LaHSe2 (P2_1/m), fixed LaHS2 cell by DFT-PBEsol → frequency of the lowest Γ-point optical mode (negative values denote imaginary frequencies) -188.7 cm-1, one-third of the trace of the high-frequency dielectric tensor 7.580, mean long-wavelength refractive index 2.753
Hf2GaSb3 (P-4m2) by DFT-PBEsol → frequency of the lowest Γ-point optical mode (negative values denote imaginary frequencies) 78.50 cm-1
Nb6MoZn (I4/mmm) by DFT-PBEsol → frequency of the lowest Γ-point optical mode (negative values denote imaginary frequencies) 103.5 cm-1, ab-plane electron-phonon resistivity at room temperature 44.05 uOhm cm, phonon-induced electrical resistivity in the c direction at room temperature 58.26 uOhm cm, e-ph coupling constant 1.076, electron mean free path λ (300 K) 2.059 nm
NbBSe (R-3m), uniaxial [1-100] strain of +0.75% by rVV10 → frequency of the lowest Γ-point optical mode (negative values denote imaginary frequencies) 97.21 cm-1
CaRuPdIn (F-43m) by DFT-HSE06 → frequency of the lowest Γ-point optical mode (negative values denote imaginary frequencies) 127.5 cm-1
Ag2PbO2 (C2/c), +1.2% biaxial strain in the (010) plane by DFT-PBEsol → frequency of the lowest Γ-point optical mode (negative values denote imaginary frequencies) 39.96 cm-1, one-third of the trace of the high-frequency dielectric tensor 8.303, mean long-wavelength refractive index 2.881
Rb3KS2 (P-4m2) by DFT-r2SCAN → frequency of the lowest Γ-point optical mode (negative values denote imaginary frequencies) 54.61 cm-1, mean κ_lat (T = 300 K) 1.727 W/(m·K), κ_ph(300 K) perpendicular to the c axis 1.774 W/(m·K), κ_ph ∥ c at room temperature 1.634 W/(m·K), Tr(κ_L)/3 at room temperature with zero isotopic mass variance 1.731 W/(m·K)
Sr2Au3Ge (R-3m) by DFT-HSE06 → frequency of the lowest Γ-point optical mode (negative values denote imaginary frequencies) 32.61 cm-1
WRu3Al2 (P4/mmm), (100)-plane biaxial strain: -2% by DFT-HSE06 → frequency of the lowest Γ-point optical mode (negative values denote imaginary frequencies) 114.1 cm-1
Rb2PbCd2Se4 (C2/m) by PET-MAD-S 1.6 (machine-learned potential) → frequency of the lowest Γ-point optical mode (negative values denote imaginary frequencies) 32.82 cm-1
Ti3Ir (Immm) by DFT-PBEsol → frequency of the lowest Γ-point optical mode (negative values denote imaginary frequencies) 148.3 cm-1
In5N4P (R3m), uniaxial [0001] strain of -0.75% by DFT-PBEsol → frequency of the lowest Γ-point optical mode (negative values denote imaginary frequencies) 36.13 cm-1
Na2ThAs2 (P-3m1), (11-20)-plane biaxial strain: -1.2% by DFT-PBEsol → frequency of the lowest Γ-point optical mode (negative values denote imaginary frequencies) 109.2 cm-1
CaHfSe3 (P-1) by DFT-PBEsol (remark: doubtful: differences from other cells or methods may come from unequal k-meshes, smearings or other settings) → frequency of the lowest Γ-point optical mode (negative values denote imaginary frequencies) -37.37 cm-1
Y2CrN (R-3m), (0001)-plane biaxial strain: -1.5% by SevenNet-l3i5 (machine-learned potential) → frequency of the lowest Γ-point optical mode (negative values denote imaginary frequencies) 105.0 cm-1
wurtzite zinc telluride (P6_3mc), applied [1-100]–[11-20] shear of +3.38% by DFT-PBEsol → frequency of the lowest Γ-point optical mode (negative values denote imaginary frequencies) 39.77 cm-1, mean κ_lat (T = 300 K) 16.22 W/(m·K), κ_ph(300 K) perpendicular to the c axis 16.45 W/(m·K), κ_ph ∥ c at room temperature 15.76 W/(m·K), Tr(κ_L)/3 at room temperature with zero isotopic mass variance 16.80 W/(m·K); vs observed: unstrained ZnTe (F-43m): thermal conductivity 18 W/(m K) (300 K), thermal conductivity 0.18 W/(cm K) (300 K, lattice part); unstrained ZnTe (cubic, F-43m): thermal conductivity 0.18 W/(cm K), or 18 W/(m K) (300 K)
MoSTe (C2/m), fixed HfSTe cell by rVV10 → frequency of the lowest Γ-point optical mode (negative values denote imaginary frequencies) -178.3 cm-1
beta-lead(IV) oxide, uniaxial [100] strain of -1.5% by MACE-MPA-0 (machine-learned potential) → frequency of the lowest Γ-point optical mode (negative values denote imaginary frequencies) 64.54 cm-1
SrLaCo2N2 (P-4m2), on the lattice of SrLaRh2N2 by PET-OMat-S (machine-learned potential) → frequency of the lowest Γ-point optical mode (negative values denote imaginary frequencies) 81.30 cm-1
Fe3PtB2 (Fmm2), fixed Fe3NiB2 cell by SevenNet-l3i5 (machine-learned potential) → frequency of the lowest Γ-point optical mode (negative values denote imaginary frequencies) -251.1 cm-1
Cd2Zn3S2Te3 (R3m), +2.4% biaxial strain in the (0001) plane by Stillinger-Weber (force field) → frequency of the lowest Γ-point optical mode (negative values denote imaginary frequencies) 35.87 cm-1
RbMgH2F (P4/mmm), +2.25% uniaxial strain along [110], other dimensions held by PBEsol+D4 → frequency of the lowest Γ-point optical mode (negative values denote imaginary frequencies) 145.0 cm-1, one-third of the trace of the high-frequency dielectric tensor 3.140, mean long-wavelength refractive index 1.772
MgCeSn (I4/mmm), (100)-plane biaxial strain: +3%, cell clamped out of plane by DFT-PBEsol → frequency of the lowest Γ-point optical mode (negative values denote imaginary frequencies) 57.50 cm-1
AuIn2SbTe2 (I-4m2), on the lattice of AgIn2SbTe2 by DFT-PBEsol → frequency of the lowest Γ-point optical mode (negative values denote imaginary frequencies) 22.88 cm-1